## Sn3GeS8, sheet, +3% uniaxial strain along a shortest lattice vector
PBEsol+D3(BJ) results
conduction-band effective mass: 0.40 m_e

## Ti₃TaIrCu₅ (Amm2, orthorhombic), external pressure of 8 GPa
MACE-MPA-0 (machine-learned potential) results
volume: 13.7 Å3/atom

## AlSb (aluminum antimonide)
r2SCAN results
conduction-band effective mass: 0.30 m_e
observed: electron mass 0.3 m_e (mean value)

## GaAs (gallium arsenide) (P6₃/mmc, hexagonal)
GFN1-xTB (tight binding) results
Debye temperature from elastic constants: 207.9 K
observed: GaAs (zincblende, F-43m): Debye temperature 346 K (from elastic constants)

## Li3Cd (Fm-3m)
revPBE+D3(BJ) results
volume: 15.9 Å3/atom

## MoVC₂ (R3̄m, rhombohedral)
AM05 results
mean density of states in a window of roughly ±0.2 eV centred on E_F: 0.555 states/eV per atom
average v_F: 5.171 10⁵ m/s

## NbPtNi (Imm2, orthorhombic), at the lattice parameters of VPtNi
PBEsol results
mean density of states in a window of roughly ±0.2 eV centred on E_F: 0.592 states/eV per atom
average v_F: 5.184 10⁵ m/s

## GaAlO₃ (Cm, monoclinic), +2.25% equibiaxial strain in (001)
HSE06@PBE results
computed band gap E_g: 4.79 eV
observed: GaAlO3 (alloy, R-3c): band gap 6.45 eV (film, XPS energy-loss onset)

## ordered Sn₀.₅Si₀.₅O₂ (C2, monoclinic), uniaxial strain ∥ [010]: +1.5%
LDA results
volume: 16.8 Å3/atom

## GeH2 (P212121)
SevenNet-l3i5 (machine-learned potential) results
remark: doubtful: it includes the strain energy of another functional's geometry
E_f: 0.37 eV per atom

## AlNbO₄ (aluminum niobate) (P4̄m2, tetragonal)
PBE results
computed band gap E_g: 2.19 eV

## rock-salt magnesium sulfide (Fm3̄m, cubic), -1% equibiaxial strain in (001)
PBEsol results
volume: 17.1 Å3/atom
observed: unstrained MgS (Fm-3m): volume 17.61 Å³/atom (diffraction)

## Cu₂ZnSnO₄ (P3̄m1, trigonal)
PBE+U results
remark: doubtful: the smearing may have much effect on the result
mean density of states in a window of roughly ±0.2 eV centred on E_F: 0.593 states/eV per atom
largest atomic spin magnetic moment: 0.000 Bohr magnetons

## In2Al2P3As (R3m), on the lattice of In2Ga2P3As
HSE06 results
computed E_g (direct): 1.675 eV

## CoAuSn₂ (P3̄m1, trigonal), at the lattice parameters of CoCuSn₂
PBEsol results
average distance from each atom to its closest neighbor: 2.526 Å
⟨d_NN⟩ (Au site, 8-fold coordination): 2.675 Å

## AlBN₂ (R3m, rhombohedral), +1% equibiaxial strain in (0001)
PBEsol results
remark: doubtful
hole effective mass (harmonic mean over directions): 0.677 m_e

## YAlO3 (R32)
PBEsol results
G_H: 77.88 GPa
Hill Young's modulus E_H: 204.5 GPa
second-order elastic constant C11: 322.1 GPa
second-order elastic constant C12: 154.9 GPa
second-order elastic constant C13: 122.3 GPa

## Y₂STe₂ (P6̄m2, hexagonal)
r2SCAN results
hole effective mass (harmonic mean over directions): 0.269 m_e

## RuBiO₃ (Pm3̄m, cubic)
LDA results
mean density of states in a window of roughly ±0.2 eV centred on E_F: 0.835 states/eV per atom
DOS spin polarization near E_F: -27.28 %
largest atomic spin magnetic moment: 0.440 Bohr magnetons

## Heusler TiFe₂Sn (Fm3̄m, cubic)
PBEsol results
lattice parameter a: 5.968 Å
crystallographic density D_x: 8.696 g/cc
average distance from each atom to its closest neighbor: 2.584 Å
smallest first-neighbour distance of tin: 2.584 Å
maximum first-shell bond length around tin: 2.584 Å
observed: a = 6.062 Å (polycrystal, 95.68% dense, 295 K, powder X-ray diffraction)

## K2WO4 (Fd-3m)
r2SCAN results
remark: doubtful: it includes the strain energy of another functional's geometry
E_f: -2.34 eV per atom
observed: K2WO4 (C2/m): formation enthalpy -1582 kJ/mol (298.15 K, assessed thermochemical value)

## TaSbO₅ (Pm, monoclinic)
vdW-DF-C09 results
computed band gap E_g: 0.59 eV

## Ni₂SiO₄ (nickel orthosilicate) (Fd3̄m, cubic), ferromagnetic
PBE results
largest atomic spin magnetic moment: 1.576 Bohr magnetons
observed: Ni2SiO4 (Pnma): ordered moment 2.03 μB (for Ni, 2 K, neutron powder diffraction)

## WSiC2 (P3m1), -3.6% biaxial strain in the (0001) plane, other dimensions held
PBEsol results
N(E_F): 0.301 states/eV per atom
average v_F: 4.424 10⁵ m/s
energy relative to the unstrained structure: 55.38 meV/atom
mean biaxial stress (tension positive): -22.88 GPa

## K3CuCr2O8 (P-3m1)
PBE results
remark: doubtful
hole effective mass (harmonic mean over directions): 5.664 m_e

## Fe₃CoNi₈ (Pmmm, orthorhombic), -2.25% equibiaxial strain in (100)
PBEsol results
lattice parameter a: 3.560 Å
lattice constant b: 3.433 Å
lattice constant c: 10.17 Å
crystallographic density D_x: 9.301 g/cc
average distance from each atom to its closest neighbor: 2.408 Å
smallest first-neighbour distance of iron: 2.398 Å

## GaN (P-6m2)
PBE results
mean density of states in a window of roughly ±0.2 eV centred on E_F: 0.273 states/eV per atom
average v_F: 4.981 10⁵ m/s
total energy per atom referenced to the wurtzite (B4) structure: 945.9 meV/atom

## InBN₂ (P3m1, trigonal)
PET-MAD-S 1.6 (machine-learned potential) results
E_f: 0.04 eV per atom

## Si2CGe (R3m)
WC results
E_f: 0.34 eV per atom

## MgIn₂Se₄ (magnesium indium selenide) (R3̄m, rhombohedral)
LDA results
volume: 26.4 Å3/atom

## Ni₂ZnNb₂O₈ (C2/c, monoclinic)
PBE+U results
E_f: -2.26 eV per atom

## SnSe, sheet, on the lattice of GeSe
PBEsol results
computed band gap E_g: 0.89 eV